DFT results

| compound | space group | case | functional | remark | result | measured |
|---|---|---|---|---|---|---|
| TaW2MoN4(11-20) surface | P3m1 | film 5.7 angstroms in thickness | r²SCAN | - | D(E) averaged from about 0.2 eV below to about 0.2 eV above EF 0.724 states/eV per atom | - |
| Sc2GaAlN4 | I-4 | - | r²SCAN | - | calculated maximum bandgap in the neighbourhood of the Fermi energy 3.207 eV; calculated energy of the lowest unoccupied state relative to the highest occupied state 3.207 eV | - |
| WMoN | Imma | (110) surface, 6.0 Å film | MACE-MPA-0 (machine-learned potential) | - | E_surf 2.36 J/m^2 | - |
| NbWSe3Te | P3m1 | neutral Cu interstitial, 24-atom supercell, elemental reference states | rVV10 | - | formation energy E_f 0.73 eV | - |
| Mg2NCl | R-3m | neutral Mg interstitial, 28-atom cell | GGA-PBEsol | - | greatest distance moved by any host atom 1.646 Å | - |
| ordered Mg0.5Hg0.5S | R3m | Al substitutional on Hg, +1.5% (0001) biaxial strain ({111} of the parent cubic lattice), 1 out of 7 replaced | LDA | - | substitution energy -1.54 eV | - |
| Zr2N(100) surface | P4_2/mnm | film 13.4 angstroms in thickness | GGA-PBEsol | - | E_surf 2.64 J/m^2 | - |
| SrCaSTe(11-20) surface | R3m | film 6.6 angstroms in thickness | GLLB-SC | - | calculated Eg^dir 3.809 eV | - |
| wurtzite SiGe | P63mc | (10-10) surface, 16.9 Å film, hydrogen-capped | SCAN | - | ionization potential (IP) 4.44 eV | - |
| Ca2SrPBi(110) surface | P4/mmm | film 12.3 angstroms in thickness | GGA-PBE | - | average nearest-neighbor distance 2.931 Å; film thickness measured between the outermost atomic centers 9.334 Å; smallest interatomic separation 2.699 Å | - |
| AlAs | - | - | GW (G0W0@PBE) | - | calculated energy band gap 1.99 eV | band gap 2.13 eV (zincblende, 300 K, indirect) |
| CdHg6Se2Te5 | R3m | Sb substitutional on Te (site 5 of 5), 6.67% Sb-doped | PBE+D3(BJ) | doubtful: the moment doesn't fit the electron count, so bands are partly filled on this k-mesh | net spin magnetization integrated over the cell 0.701 μ_B; largest atomic spin magnetic moment 0.044 μ_B | - |
| Ag2CoSn(110) surface | F-43m | film 4.5 angstroms in thickness | GGA-PBEsol | - | magnetic moment per atom 0.26 μ_B/atom | - |
| ordered GaSe0.5S0.5 | P-6m2 | Cl substitutional on S, 1-in-8 replacement | rev-vdW-DF2 | doubtful: the moment doesn't fit the electron count, so bands are partly filled on this k-mesh | net spin magnetization integrated over the cell 0.667 μ_B; largest atomic spin magnetic moment 0.051 μ_B | - |
| sillimanite (Al2SiO5) | Pnma | neutral Al vacancy (4-fold site), 32-atom cell | HSE06@PBE | - | calculated maximum bandgap in the neighbourhood of the Fermi energy 4.345 eV; calculated energy of the lowest unoccupied state relative to the highest occupied state 1.657 eV; net spin magnetization integrated over the cell 2.999 μ_B; largest atomic spin magnetic moment 0.469 μ_B | undoped Al2SiO5 (Pnma): band gap 9.1 eV (single crystal, XPS valence edge plus core-level electron energy loss onset) |
| MnAu2 | I4/mmm | - | GGA-PBEsol | - | D(E) averaged from about 0.2 eV below to about 0.2 eV above EF 0.312 states/eV per atom; mean Fermi speed 8.005 10⁵ m/s; spin polarisation near the Fermi level -1.37 %; largest atomic spin magnetic moment 3.787 μ_B | ordered moment 3.04 μB (tetragonal, for Mn, 290 K) |
| Al4PAs2Sb | P-42m | Te substitutional on P, 1-in-4 replacement | r²SCAN | - | a-axis lattice constant 5.786 Å; lattice parameter c 5.803 Å; mean distance between the dopant and its 4 nearest neighbours 2.726 Å; relative change in volume per atom 2.060 % | - |
| Cd3SSe2 | R3 | As substitutional on S (site 2 of 2), 1-in-4 replacement | MACE-MPA-0 (machine-learned potential) | - | substitution energy 1.30 eV | - |
| PtAsCu6 | Fm-3m | Cd substitutional on Pt, 1-in-4 replacement | GGA-PBE | doubtful | substitution energy 1.25 eV | - |
| LuSH | P4/nmm | neutral vacancy on the S sublattice, 24 atoms/cell | GGA-PBE | doubtful | net spin magnetization integrated over the cell 0.149 μ_B; largest atomic spin magnetic moment 0.004 μ_B | - |
| TiCrC2 | R-3m | - | SevenNet-l3i5 (machine-learned potential) | without LO-TO splitting | highest-frequency Γ mode without LO–TO splitting 641 cm-1 | - |
| β-Ga2O3(100) surface | C2/m | film 6.0 angstroms in thickness | CHGNet 0.3.0 (machine-learned potential) | - | E_surf 0.23 J/m^2 | - |
| BaPtSi3 | I4mm | - | GGA-PBEsol | - | D(E) averaged from about 0.4 eV below to about 0.4 eV above EF 0.317 states/eV per atom | - |
| ordered SnAs0.75P0.25 | Pm-3m | - | GGA-PBE | - | a-axis lattice constant 5.759 Å | - |